Computed values

NiLaSb (#194)
functional: r2SCAN meta-GGA
V/N: 23.8 Å3/atom

Bi3GaAl2Cd3Te3 (#8)
functional: r2SCAN meta-GGA
V/N: 33.6 Å3/atom

wurtzite MgS (#186)
functional: DFT (PBEsol)
V/N: 22.5 Å3/atom
experiment: MgS (Fm-3m): volume 17.61 Å³/atom (diffraction)

ZnMgSrSb2O8 (#143)
functional: DFT (PBEsol)
V/N: 17.2 Å3/atom

Ti2MgCaO6 (#31)
functional: MACE-MPA-0 (machine-learned potential)
V/N: 10.9 Å3/atom

SnZnBa2 (#225)
functional: DFT (PBEsol)
V/N: 34.8 Å3/atom

Mo2NbSe4Te2 (#8)
functional: rVV10
V/N: 23.6 Å3/atom

ordered PbS0.4Se0.2Te0.4 (#12)
functional: r2SCAN meta-GGA
V/N: 30.3 Å3/atom

FeF2 (#60)
functional: r2SCAN meta-GGA
remark: not the ground state
V/N: 11.6 Å3/atom
experiment: FeF2 (P42/mnm): volume 12.16 Å³/atom (diffraction)

CoCuCr2O8 (C2/m)
functional: DFT (PBEsol)
V/N: 11.2 Å3/atom

Al5Ni (#164)
functional: DFT (PBEsol)
V/N: 14.8 Å3/atom

LaYO3 (P-6m2)
functional: MACE-MPA-0+D3(BJ) (machine-learned potential)
V/N: 20.7 Å3/atom

ordered BeSn0.5Si0.5As2 (#82)
functional: PBEsol0
V/N: 20.0 Å3/atom

Ag3Cu3Sc4 (#38)
functional: DFT-LDA
V/N: 16.5 Å3/atom

Ti5Se3S (#8)
functional: DFT (PBEsol)
V/N: 17.1 Å3/atom

ordered BaPt2As0.5P0.5 (#22)
functional: DFT (PBEsol)
V/N: 26.5 Å3/atom